When FeCuS2 (Pmc2_1, #26) is calculated with hybrid DFT (HSE06), the calculated band gap Eg is 1.48 eV. As measured, FeCuS2 (I-42d) has a band gap of 0.53 eV. We ran r²SCAN+rVV10 on a Th3FeNiN5(310) slab (C2/m, #12) and found that its work function φ is 3.18 eV. When ZnAlPO4F2 (Pna2_1, #33) is calculated with hybrid DFT (HSE06), the cell volume per atom is 10.1 A^3/atom. When ZnAl2As2Te (Cmc21) (carriers: holes) is calculated with HSE06 without spin-orbit coupling, averaged at 300 K, over all directions, the average effective mass of holes in HSE06 neglecting spin–orbit interaction is 0.60 mₑ. When AlTaSi38C40 (Pmm2, #25) is calculated with r²SCAN+rVV10, the total magnetic moment per atom is 0.00 μB/atom. We ran DFT (r2SCAN) on CaRh3Te6 (P-31m) and found that its crystal density is 6.61 g/cm^3, its energy relative to the most stable decomposition products is 81 meV per atom, its energy of cohesion is 3.87 eV per atom and its electronic density of states at the Fermi level N(EF) is 0.38 per eV per atom. We ran r²SCAN+rVV10 on Ge2S3F (R3, #146) and found that its modulus of rigidity (G) is 12 GPa and its Young's modulus is 32 GPa. When Co3GeAs2 (P-62m) is calculated with DFT (r2SCAN), the largest site-resolved magnetic moment is 0.66 μB, the magnetization is 0.00 T, the modulus of the electron spin polarization P(EF) is 0.00 % and the magnetic energy difference ΔE = E_other − EFM (lowest-energy other order) is -9 meV per magnetic atom.